Measurements on unstrained BaTiO3 (P4mm) find a volume of 12.86 Å³/atom (diffraction). PBE predicts that tetragonal perovskite BaTiO3 (under biaxial strain of +1.2% in the (110) plane) has an average volume per atom of 14 A^3/atom.
PET-OMAD-S (machine-learned potential) predicts that Cu4AlGa3O8 (P-3m1) (+2.4% biaxial strain in the (0001) plane) has an average volume per atom of 11 A^3/atom.
As measured, unstrained Nb3Pt (Pm-3n) has a volume of 16.96 Å³/atom (diffraction). PET-OMat-S (machine-learned potential) predicts that A15 Nb3Pt (uniaxially strained by -2% along [110]) has an average volume per atom of 17 A^3/atom.
GFN1-xTB (tight binding) predicts that SiGe (P63/mmc) has an average volume per atom of 19 A^3/atom.